## Mg3Y2Sc (space group P4/mmm), (110) surface, 10.4 Å film
GGA-PBEsol results
computed band gap: 0.00 eV

## V2AlC (vanadium aluminum carbide) (space group #160)
mBEEF results
computed band gap: 0.00 eV
measured: V2AlC (MAX phase, P63/mmc): band gap 0 eV (a metal, no gap)

## Ta3Nb5 (space group P4/mmm), (110) surface, 9.3 Å film
HSE results
computed band gap: 0.00 eV

## CaRuCuSi2 (space group I-4m2)
HSE03 results
computed band gap: 0.00 eV

## YAgS2 (space group #5)
HSE results
computed band gap: 2.29 eV

## Co4NiCu2 (11-20) surface (space group #160), 3.7 Å slab
WC results
computed band gap: 0.00 eV

## Nb5Al3, (101) film, ~11 Å thick
r²SCAN results
computed band gap: 0.00 eV

## Tl2ZrBr6 (001) surface (space group #12), 12.2 Å slab
HSE12 results
computed band gap: 4.06 eV

## Hf4VC5 (110) surface (space group #139), 9.1 Å slab
HSE results
computed band gap: 0.00 eV

## CsAgTeCl6 (11-20) surface (space group #149), 10.4 Å slab
HISS results
computed band gap: 3.33 eV

## Ta2CrSe6 (space group #12), sheet, 2L
HSE results
computed band gap: 0.00 eV

## ordered Ba0.5Sr3.5PbTe5 (space group #38)
HSE results
computed band gap: 1.94 eV

## Li2AuSn2 (001) surface (space group #141), 19.6 Å slab
HSE results
computed band gap: 0.00 eV

## ordered Sc0.2Al0.8N (space group #71)
HSE results
computed band gap: 3.08 eV
measured: Sc0.2Al0.8N (alloy, P63mc): band gap 5.0 eV (film, absorption edge from spectroscopic ellipsometry)

## Au3SnBi3, (10-11) film, around 14 Å in thickness, indices relative to the ordered structure's axes
HSE results
computed band gap: 0.00 eV

## Pd2GeSi (space group P4mm), (110) surface, 14.5 Å film
HISS results
computed band gap: 0.00 eV